Computed values

- ordered RbCl₀.₇₅Br₀.₂₅ (space group I4/mmm), Te_Cl defect (site 1 of 2), site fraction 1/15: MS1 total spin magnetic moment of the cell 0.999 μB
- Pt3Al (space group Pm-3m), Mn substituting for Pt, 1 in 24: DFT-HSE06 (remark: doubtful: it includes the strain energy of another functional's geometry) substitution energy E_sub -0.82 eV
- orthorhombic EuF₃: DFT-HSE06 highest spin moment of any atom 5.948 μB
- CrB4 (space group Pnnm): DFT-HSE06 atomic volume 7.2 Å³/atom; vs expt.: CrB4 (Immm): volume 7.45 Å³/atom (diffraction)
- Zr2V3Cr (space group R-3m), Ti substituting for V, 1 in 12: mBEEF mean density of states in a window of roughly ±0.4 eV centred on E_F 1.355 states/eV per atom
- MgTl2SiSe4 (space group I-42m), (100) surface, 7.9 Å film: DFT-r2SCAN theoretical smallest direct gap 1.399 eV
- Ag₄AlZn₅ (space group P4/mmm), (101) surface plane, d_slab = 11.0 Å: DFT-PBEsol mean density of states in a window of roughly ±0.2 eV centred on E_F 0.272 states/eV per atom
- ordered Mg₀.₅Cd₀.₅Te (space group C2/m): BLYP mean density of states in a window of roughly ±0.2 eV centred on E_F 0.325 states/eV per atom